DFT results

Crystal	Space group	Case	Method	Remark	E_vac − EF [eV]	experimental value
yttrium oxide iodide	-	point defect Cl_O in a sheet, 1 in 8	PBE	doubtful	2.7	-
face-centered cubic gold(111)	-	16.5 Å film	PBEsol+D3(BJ)	-	5.3	work function 5.31 eV ((111) face)
TiNbInC	P-6m2	(11-20) surface, 7.9 Å film	r2SCAN	-	3.6	-
LaFeSi(100)	P4/nmm, No. 129	16.2 Å film	PBE	doubtful	2.8	LaFeSi (P4/nmm): work function 3.2 eV (powder)
ZrTiSi2	Pmc21	(010) surface, 15.5 Å film	PBEsol	-	3.5	-
NbMoN2(11-20)	P-6m2, No. 187	7.3 Å film	PW91	-	3.8	-
ordered Hf0.5Ti0.5Si	-	(100)-oriented film, about 7 Å thick (on the ordered crystal's own axes)	PBEsol	-	3.8	-
MoP	P-6m2	(11-20) surface, 11.3 Å film	PBEsol	-	4.7	-
NiCuAl2(110)	P4/mmm, No. 123	4.1 Å film	PBEsol	-	4.8	-
SbVSe4	P2/m, No. 10	2D sheet, 2 layers	PBE+D3(BJ)	-	5.3	-
OsPtO4(010)	Cmmm, No. 65	6.4 Å film	PBE	-	6.6	-
TiTaGe2Si2(100)	C2, No. 5	6.4 Å film	r2SCAN	-	4.3	-